SnVO₄ in Pnc2
functional: PET-OMat-S (machine-learned potential)
volume: 11.3 Å3/atom

FeMn₂CSn in P4/mmm, +1.5% uniaxial strain along [100]
functional: CHGNet 0.3.0 (machine-learned potential)
volume: 12.0 Å3/atom

FeSi-type RuSi in P213
functional: PET-OMat-S (machine-learned potential)
volume: 13.3 Å3/atom

GeSnO₂ in P4mm
functional: r2SCAN+rVV10
volume: 15.3 Å3/atom

NiFe₂Pt₃ in Pmm2
functional: MACE-MPA-0 (machine-learned potential)
volume: 13.9 Å3/atom

AlScP₂ in P3m1, at 4 GPa
functional: DFT-PBE
volume: 22.3 Å3/atom

alpha-Al2O3 in R-3c
functional: SevenNet-l3i5 (machine-learned potential)
volume: 8.8 Å3/atom
experiment: volume = 8.48 Å³/atom (diffraction)

Sn₂Cu₂AuAg₃ in Amm2, at 10 GPa
functional: DFT-PBEsol
volume: 15.7 Å3/atom

Ni₅PtCoFe in P4/mmm, -1.2% uniaxial strain along [110]
functional: DFT-PBE
volume: 11.6 Å3/atom

hexagonal CdS, -0.75% biaxial strain in the (0001) plane
functional: Stillinger-Weber (force field)
volume: 24.6 Å3/atom
experiment: unstrained CdS (P63mc): volume = 25.12 Å³/atom (diffraction)

ZrHf₃O₈ in P-42m, -3% uniaxial strain along [001]
functional: DFT-r2SCAN
volume: 10.9 Å3/atom

vacancy-ordered double perovskite Rb2ZrCl6 in Fm-3m
functional: DFT-PBE
volume: 31.8 Å3/atom
experiment: volume = 29.29 Å³/atom (diffraction)

Ge₂Sn₂SeTe₃ in P4/mmm
functional: MACE-MPA-0 (machine-learned potential)
volume: 28.7 Å3/atom

chalcopyrite GaCuSe₂, +1.2% biaxial strain in the (001) plane
functional: PBE+D3(BJ)
volume: 22.3 Å3/atom
experiment: unstrained GaCuSe2 (I-42d): volume = 21.76 Å³/atom (293 K, diffraction)

Ni₃ZnO₄ in R-3m, +2% biaxial strain in the (0001) plane
functional: rigid-ion Morse (force field)
volume: 9.4 Å3/atom

FeCo3GeSi3 in R3
functional: DFT-PBE
volume: 11.3 Å3/atom